Within DFT-PBEsol, Ge4TeSe3 (R3m) is found to have a bulk modulus B0 of 46 GPa. As measured, Ge4TeSe3 (alloy, P63mc) has a bulk modulus of 20 GPa (synchrotron powder XRD in a diamond anvil cell).
the (110) RuFe2Ni surface (P4/mmm) (8.4 Å thin film) was studied in DFT-PBE, where its DOS near EF (about ±0.2 eV) equals 1.330 states/eV per atom, its spin polarization near the Fermi level equals -13.26 % and its largest local magnetic moment (spin contribution) equals 2.828 μB.
Within PET-MAD-S 1.6 (machine-learned potential), Al5GaNP2As3 (Cm) is found to have a mean atomic volume of 19.8 Å³/atom.
SnCSi22 (P1) was studied in DFT (r2SCAN) (remark: doubtful), where its hole effective mass mh* harmonically averaged over directions equals 0.249 m₀.